First-principles data

Compound & Symmetry & System & Theory & Remark & Result & experiment \\
\hline
C$_{14}$H$_{12}$CoN$_2$O$_{10}$ & P$\bar{1}$, No. 2 & at 4 GPa & mTASK & - & net magnetization 0.08 Bohr magnetons per atom & - \\
Al$_3$B$_3$N$_4$As$_2$ & P3m1, No. 156 & -0.5% biaxial strain in the (0001) plane & LDA & - & N(E) within ~0.4 eV of E$_F$ 0.097 states/eV per atom & - \\
Cs$_4$CdZnSi$_2$ & C2/m, No. 12 & - & revM06 & - & calculated bandgap energy 2.02 eV & - \\
Rb$_3$CrO$_4$ & I$\bar{4}$2m, No. 121 & on the lattice of K3CrO4 & PBEsol & - & 589 nm reflectivity 10.49 %; refractive index at a wavelength of 589 nm 1.957; extinction coefficient at 589 nm 0.036; refractive index at a wavelength of 193 nm 2.000; extinction coefficient at 193 nm 1.123 & - \\
SrZnSn & P$\bar{6}$m2, No. 187 & on the lattice of SrAgSn & PBEsol & doubtful & avg. Fermi velocity v$_F$ 6.340 10⁵ m/s & - \\
WCo$_2$Pt & P4/mmm, No. 123 & - & PBEsol & - & average volume per atom 12.5 Å^3/atom & - \\
C$_6$H$_4$BBrO$_2$ & C2/c, No. 15 & -1.5% biaxial strain in the (001) plane & HSE06+D3 & doubtful & hole conductivity effective mass (directional harmonic mean) 2.897 m_e & - \\
Au$_8$Zn$_2$Al & C2/m, No. 12 & -1% biaxial strain in the (100) plane & PBEsol & - & calculated bandgap energy 0.00 eV & - \\
Sn$_2$Cd$_4$Se$_3$Te$_3$ & Cm, No. 8 & - & PET-OMat-S (machine-learned potential) & - & average volume per atom 34.4 Å^3/atom & - \\
Ni$_5$PtCu$_{10}$ & Cmmm, No. 65 & - & r2SCAN & - & E$_{form}$ 0.02 eV/atom & - \\
Cr$_2$Cu$_2$SbS$_6$ & C2/m, No. 12 & spins up-up-down & HSEsol & - & net magnetization 0.11 Bohr magnetons per atom & - \\
Pt$_7$Ni$_5$ & Pmm2, No. 25 & -1% biaxial strain in the (010) plane & PBEsol & - & net magnetization 0.42 Bohr magnetons per atom & - \\
LiTaO2 & P-6m2 & - & SCAN & doubtful: it includes the strain energy of another functional's geometry & E$_{form}$ -1.95 eV/atom & - \\
BaCa$_4$Bi$_2$O$_2$ & Pmm2, No. 25 & - & r2SCAN & - & E$_{form}$ -1.94 eV/atom & - \\
CaScTl$_6$ & P4/mmm, No. 123 & - & PET-OMat-S (machine-learned potential) & - & isotropic shear modulus μ (Hill approximation) 12.50 GPa; Hill-averaged Young's modulus 33.55 GPa; elastic modulus C$_{11}$ 47.91 GPa; elastic modulus C$_{12}$ 30.40 GPa; elastic modulus C$_{13}$ 28.42 GPa; elastic modulus C$_{33}$ 48.13 GPa & - \\
NaGeP & R3m, No. 160 & - & HSE06 & - & calculated bandgap energy 1.15 eV & - \\
C$_9$H$_5$N & P$\bar{1}$, No. 2 & +3% biaxial strain in the (010) plane, other dimensions held & HSE06+D3(BJ) & - & effective mass of electrons 2.22 m_e & - \\
Cs$_4$Ca$_4$AsPSb$_2$ & C2, No. 5 & - & r2SCAN & - & average volume per atom 40.3 Å^3/atom & - \\
α-N & Pa$\bar{3}$, No. 205 & -1.2% uniaxial strain along [110] & HSE06+D3(BJ) & - & calculated direct gap E$_g$,dir 9.437 eV & N2 (Pa-3): optical gap = 8.5 eV (film, 6 K, VUV absorption) \\
WMo$_2$S$_2$Se$_4$ & Cm, No. 8 & - & PET-OMAD-S+D3(BJ) (machine-learned potential) & - & average volume per atom 17.9 Å^3/atom & - \\
Hf$_3$ZrS$_7$Se & P3m1, No. 156 & - & r2SCAN+D3(BJ) & - & onset energy of strong light absorption (abs. coeff. 10/μm) 2.077 eV; 589 nm reflectivity 36.10 %; refractive index at a wavelength of 589 nm 3.935; extinction coefficient at 589 nm 0.526; refractive index at a wavelength of 193 nm 2.422; extinction coefficient at 193 nm 1.800 & - \\
Ni3Ag6InSb & Cm & - & LDA & - & N(E) within ~0.4 eV of E$_F$ 0.530 states/eV per atom & - \\
MoPt$_2$Se$_5$Te & P3m1, No. 156 & - & r2SCAN-L & doubtful: it includes the strain energy of another functional's geometry & E$_{form}$ -0.33 eV/atom & - \\
In$_4$SnC$_2$S & P$\bar{6}$m2, No. 187 & - & TM & - & N(E) within ~0.2 eV of E$_F$ 0.195 states/eV per atom & - \\